## NbVN2 in P-6, hexagonal
PET-OMat-S (machine-learned potential) results
remark: without LO-TO splitting
highest zone-center phonon: 661 cm⁻¹

## diamond cubic silicon in Fd-3m, cubic
WC results
shear modulus (Hill average): 61.54 GPa
Young's modulus (Hill average): 151.6 GPa
elastic constant C11: 156.8 GPa
elastic constant C12: 62.66 GPa
elastic constant C44: 73.64 GPa
experiment: shear modulus 64.1 GPa, Young's modulus 160 GPa (roughly), C11 166 GPa (diamond, ultrasonic wave propagation), C12 63 GPa (single crystal), C44 79.6 GPa (single crystal, 298 K, adiabatic)

## gray tin (tin)
GGA-PBE results
volume: 37 Å³ per atom
experiment: volume 34.19 Å³/atom (diffraction)

## PtPd2NiSi2 in P3m1
r²SCAN results
remark: doubtful: it includes the strain energy of another functional's geometry
formation energy: -0.5 eV per atom

## Co2NiCu2 in P3m1, trigonal
r²SCAN results
magnetic moment: 0.9 μB per atom

## CoPtSi4 in R-3m, rhombohedral
PET-OMat-S (machine-learned potential) results
remark: without LO-TO splitting
highest zone-center phonon: 388 cm⁻¹

## SnGe2S3 in Cm, monoclinic
GLLB-SC results
hole mass (harmonic mean over directions): 0.496 m_e

## L10 NiFe in P4/mmm, tetragonal, at 9 GPa
WC results
density of states within about 0.2 eV of the Fermi level: 0.648 states/eV per atom
mean Fermi velocity: 4.443 10⁵ m/s
spin polarisation near the Fermi level: -12.45 %
largest spin moment on one atom: 2.420 μB
experiment: Fe0.5Ni0.5 (alloy, Fm-3m) at ambient pressure: ordered moment 2.6 μB (for Fe, neutron diffraction and magnetometry)

## vacancy-ordered double perovskite rubidium hexabromostannate in Fm-3m, cubic
GGA-PBEsol results
Poisson's ratio (Hill average): 0.281
longitudinal speed of sound in a polycrystal: 2.254 km/s
transverse speed of sound in a polycrystal: 1.244 km/s
elastic Debye temperature: 128.3 K

## RuPtIr4Si6 in I-42m
PET-OMat-S (machine-learned potential) results
remark: doubtful: it relaxed to a cell whose proportions differ from the given one's by over 8%; without LO-TO splitting
highest zone-center phonon: 482 cm⁻¹

## 2H-copper indium oxide in P6_3/mmc, hexagonal, +3% uniaxial strain along [0001]
GGA-PBE results
calculated band gap: 0.0 eV

## RuPd2NiSi2 in P3m1, trigonal
GGA-PBEsol results
lattice constant a: 4.118 Å
lattice constant c: 5.295 Å
density: 9.156 g/cm³
mean distance to the nearest neighbour: 2.466 Å

## Al2PAs in R3m, rhombohedral, on the lattice of Ga2PAs
GFN1-xTB (tight binding) results
shear modulus (Hill average): 30.41 GPa
Young's modulus (Hill average): 74.71 GPa
elastic constant C11: 92.62 GPa
elastic constant C12: 27.19 GPa
elastic constant C13: 19.03 GPa
elastic constant C33: 96.93 GPa

## Ni2CoSn in F-43m, cubic
revPBE results
remark: not the ground state
volume: 13 Å³ per atom

## valentinite (antimony trioxide)
GGA-PBEsol results
lattice constant a: 4.930 Å
lattice constant b: 12.35 Å
lattice constant c: 5.408 Å
density: 5.883 g/cm³
mean distance to the nearest neighbour: 2.021 Å
shortest distance from Sb to its first shell of neighbours: 2.011 Å
experiment: a = 4.9, b = 12.449, c = 5.41 Å (diffraction, on the paper's own axes), density 5.76 g/cm³ (valentinite, printed as specific gravity)

## AlBN2 in P3m1, trigonal, -1.2% uniaxial strain along [0001]
BLYP results
calculated band gap: 4.7 eV

## wurtzite GaAs in P63mc
DFT-LDA results
volume: 22 Å³ per atom
experiment: GaAs (F-43m): volume 22.59 Å³/atom (diffraction)

## TaIrO4 in P2_1/c, monoclinic
GGA-PBEsol results
formation energy: -1.8 eV per atom

## Mn2GaAlPb2 in P4mm, tetragonal, on the lattice of Mn2GaAlSn2
DFT-LDA results
remark: doubtful: the result may owe much to the strain of another method's geometry
density of states within about 0.2 eV of the Fermi level: 0.643 states/eV per atom
spin polarisation near the Fermi level: -25.86 %
largest spin moment on one atom: 3.165 μB

## LaPrCl6 in P-6, +2.4% biaxial strain in the (0001) plane, other dimensions held
GGA-PBEsol results
mean distance to the nearest neighbour: 2.894 Å
shortest distance from Pr to its first shell of neighbours: 2.879 Å
longest distance from Pr to its first shell of neighbours: 2.972 Å

## CaLaTi2O6 in Fm-3m, cubic, at 4.5 GPa
SevenNet-0 (machine-learned potential) results
volume: 12 Å³ per atom

## Pb2Ga2Te5 in P-3m1, trigonal, -2% biaxial strain in the (11-20) plane
rev-vdW-DF2 results
lattice constant c: 16.51 Å
density: 7.402 g/cm³
mean distance to the nearest neighbour: 2.961 Å
shortest distance from Te to its first shell of neighbours: 2.834 Å
longest distance from Te to its first shell of neighbours: 3.220 Å
strain normal to the (11-20) plane: 3.285 %

## BST50 (BaSrTi2O6) in P4/mmm, tetragonal, on the lattice of BaSrHf2O6
GGA-PBE results
electron effective mass: 0.65 electron masses

## fluorite-type PtSn2 in Fm-3m, cubic
revPBE results
volume: 24 Å³ per atom
experiment: volume 22.19 Å³/atom (diffraction)

## ScTaO4 in P-1, +1% uniaxial strain along [100]
SevenNet-l3i5 (machine-learned potential) results
volume: 11 Å³ per atom

## ScInN2 in R-3m, +1% biaxial strain in the (0001) plane, other dimensions held
GGA-PBEsol results
energy relative to the unstrained cell: 3.529 meV/atom
mean in-plane stress, positive in tension: 4.606 GPa

## 2H-silicon carbide, started as wurtzite
WC results
energy relative to the P63mc structure: 4.24 meV/atom

## CZTSe (Cu2ZnSnSe4) in I-42m, tetragonal, +1.6% biaxial strain in the (001) plane
SevenNet-0 (machine-learned potential) results
volume: 24 Å³ per atom
experiment: unstrained Cu2ZnSnSe4 (I-42m): volume 22.93 Å³/atom (diffraction)

## RuOS in Pmn2_1, orthorhombic
SevenNet-l3i5 (machine-learned potential) results
remark: without LO-TO splitting
highest zone-center phonon: 523 cm⁻¹

## CrTaS4 in P-6m2, at 2 GPa
rev-vdW-DF2 results
calculated band gap: 0.0 eV

## PbCdO2 in Pmma
vdW-DF-cx results
remark: doubtful: it relaxed to a cell whose proportions differ from the given one's by over 8%
volume: 16 Å³ per atom

## HfZrSiGeO8 in I-4m2, tetragonal, +1.2% biaxial strain in the (001) plane
PET-MAD-S 1.6 (machine-learned potential) results
volume: 11 Å³ per atom